Calculated properties

formula  symmetry  case  expt.  functional  remark  result
ScHfTi2P2 (scandium hafnium titanium phosphide)  I4mm, no. 107  -  -  HSEsol  -  density of states within about 0.2 eV of the Fermi level 0.458 states/eV per atom
SrAgO2 (strontium silver oxide)  P4/mmm, no. 123  -  -  r2SCAN meta-GGA  -  energy of formation -1.7 eV per atom
Ta2CSe2  C2/m  -  -  r2SCAN+D3(BJ)+SOC  -  computed band gap 0.0 eV
intermetallic ZrZnCuIn  F-43m, no. 216  -  -  HSE06 hybrid DFT  -  volume 17 Å³ per atom
HfMn2O6  P-31m  -  -  r2SCAN+rVV10  not the ground state  hole mass (harmonic mean over directions) 1.548 m_e; largest spin moment on one atom 2.601 μB
intermetallic LaMnCo2  R-3m, no. 166  -  -  SevenNet-0 (machine-learned potential)  -  elastic constant C44 14.66 GPa; Poisson's ratio (Hill average) 0.378; longitudinal speed of sound in a polycrystal 4.121 km/s; transverse speed of sound in a polycrystal 1.827 km/s; elastic Debye temperature 235.9 K
PbBrI  R-3m  at 1 GPa  -  LAK  -  computed band gap 2.5 eV
intermetallic V5Cu  Cmmm, no. 65  -  -  DFT (PBEsol)  -  elastic Debye temperature 412.4 K
O2Si  I-42d, no. 122  -  -  SCAN+rVV10  -  energy relative to the C2221 structure -1.42 meV/atom
Mo4SSe5Te2  Pm, no. 6  -  -  MS-B86bl  -  computed band gap 0.7 eV
Mg2In3GaO8  R-3m  -3.6% biaxial strain in the (11-20) plane  -  DFT (PBEsol)  -  static permittivity 10
intermetallic Y2Cu2Zn  Immm, no. 71  -  -  DFT (PBEsol)  -  lowest optical phonon at the zone centre (negative if imaginary) 107.2 cm⁻¹; electron-phonon coupling constant λ 0.741; electrons' mean free path at 300 K 3.202 nm
LiRhS2 (lithium rhodium sulfide)  P-3m1, no. 164  sheared by +4.5% between the [0001] and [1-100] axes  -  r2SCAN meta-GGA  -  static permittivity 17
ScGaAlN3 (scandium gallium aluminum nitride)  I4mm, no. 107  -0.8% uniaxial strain parallel to [001]  -  DFT (PBEsol)  -  energy relative to the unstrained cell 0.598 meV/atom; uniaxial stress, positive in tension -2.310 GPa
MgYGaO4  Imma  on the lattice of MgScGaO4  -  r2SCAN meta-GGA  -  mean distance to the nearest neighbour 1.913 Å; mean distance from the Y site to its 6 nearest neighbours 2.168 Å
Bi2OS2  P4/nmm, no. 129  (110) biaxial strain, ε = +1.5%  unstrained Bi2OS2 (tetragonal layered, CeOBiS2 type, P4/nmm): band gap = 0.99 eV (powder, diffuse reflectance)  rVV10  -  computed smallest direct gap 0.944 eV
Mo2Ga2C  P63/mmc  -  resistivity = 52.5 μΩ cm (polycrystal, 295 K)  r2SCAN meta-GGA  -  resistivity from phonons at 300 K (in the basal plane) 19.65 μΩ cm; resistivity from phonons at 300 K (along c) 172.8 μΩ cm; electron-phonon coupling constant λ 0.308; electrons' mean free path at 300 K 6.341 nm
Al4As3P  Pmm2, no. 25  -  -  DFT (PBEsol)  -  shear modulus (Hill average) 41.04 GPa; Young's modulus (Hill average) 104.3 GPa; Poisson's ratio (Hill average) 0.271; Vickers hardness (empirical estimate) 6.197 GPa; longitudinal speed of sound in a polycrystal 6.196 km/s
YScAg4  Cmmm  -  -  DFT (PBEsol)  -  longitudinal speed of sound in a polycrystal 4.280 km/s; transverse speed of sound in a polycrystal 2.206 km/s; elastic Debye temperature 274.2 K
TiWCu  I4mm  -  -  optB88-vdW  doubtful: the cell is unstable against strain in DFT  elastic constant C11 172.0 GPa; elastic constant C12 237.9 GPa; elastic constant C13 149.4 GPa; elastic constant C33 227.3 GPa; elastic constant C44 68.37 GPa
InAl7N5AsP2  Pm  +2% uniaxial strain along [010]  -  HSE06 hybrid DFT  -  volume 15 Å³ per atom
AlAs2Ga3N2  Cm, no. 8  -  -  DFT (PBEsol)  without LO-TO splitting  top optical phonon 549 cm⁻¹
ScZrRuPt  F-43m  -1% biaxial strain in the (001) plane  -  SOGGA  -  lowest optical phonon at the zone centre (negative if imaginary) 113.1 cm⁻¹
Au2K6S3Se  R3, no. 146  -  -  DFT (PBEsol)  -  mean electronic relative permittivity 3.663; long-wavelength refractive index (mean over directions) 1.914; birefringence (extraordinary less ordinary index) 0.364
BeZnTeSe  Cc  -  -  DSH  -  computed band gap 3.3 eV
SnGe3 (tin germanide)  R3m, no. 160  -  -  r2SCAN meta-GGA  -  volume 26 Å³ per atom
Ag2HgGeTeS3  Cm  -  -  r2SCAN meta-GGA  -  mean distance from S to its 4 nearest neighbours 2.493 Å; mean distance from Te to its 4 nearest neighbours 2.759 Å
SnSe (tin selenide)  Fmm2, no. 42  P = 4 GPa  -  rev-vdW-DF2  -  density of states within about 0.2 eV of the Fermi level 0.229 states/eV per atom; mean Fermi velocity 5.472 10⁵ m/s
cubic CdO2  -  -  -  HSE06 hybrid DFT  -  computed band gap 3.2 eV
CsH4N2Rb  Pm, no. 6  (001) biaxial strain, ε = -1.5%  -  DFT (PBEsol)  -  volume 16 Å³ per atom
half-Heusler AuScSn  -  -3% [001] uniaxial strain, lateral dimensions fixed  -  DFT-LDA  doubtful: the gap is so narrow that the bands may be crossed or inverted  computed band gap 0.1 eV
AuBr2Cs2IRb2  Cmmm, no. 65  -  -  WC  doubtful  hole mass (harmonic mean over directions) 1.068 m_e